{"formula": "marcasite CrSb2", "expt.": "a = 6.025, b = 6.871, c = 3.271 Å (powder, X-ray diffraction, on the paper's own axes)", "xc": "DFT (r2SCAN)", "a [Å]": 6.081, "b-axis lattice constant [Å]": 6.955, "cell parameter along the c axis [Å]": 3.329}
{"formula": "Heusler Pd2HfAl", "sg": "Fm-3m", "expt.": "a = 6.373 Å (polycrystal, powder X-ray diffraction)", "xc": "vdW-DF3-opt2", "a [Å]": 6.383}
{"formula": "hexagonal LaBr3", "expt.": "a = 7.971, c = 4.522 Å", "xc": "BLYP", "a [Å]": 8.504, "cell parameter along the c axis [Å]": 4.496}
{"formula": "α-GeSe", "sg": "Pnma", "expt.": "a = 10.82, b = 3.85, c = 4.4 Å (diffraction, on the paper's own axes)", "xc": "DFT-PBE", "a [Å]": 11.157, "b-axis lattice constant [Å]": 3.876, "cell parameter along the c axis [Å]": 4.555}
{"formula": "MnNi", "sg": "No. 123", "expt.": "a = 2.6, c = 3.55 Å (L1_0, small primitive tetragonal cell)", "xc": "vdW-DF-cx", "a [Å]": 2.509, "cell parameter along the c axis [Å]": 3.552}
{"formula": "Ba2Cu3O4Cl2", "sg": "No. 139", "expt.": "a = 5.517, c = 13.808 Å (diffraction)", "xc": "BLYP", "a [Å]": 5.605, "cell parameter along the c axis [Å]": 14.899}
{"formula": "kesterite Cu2ZnGeS4", "sg": "I-4", "expt.": "a = 5.342, c = 10.51 Å (X-ray diffraction)", "xc": "HSE06+D3", "a [Å]": 5.278, "cell parameter along the c axis [Å]": 10.420}
{"formula": "tetragonal AgGaS2", "expt.": "a = 5.755 Å", "xc": "DFT (r2SCAN)", "a [Å]": 5.758, "cell parameter along the c axis [Å]": 10.384}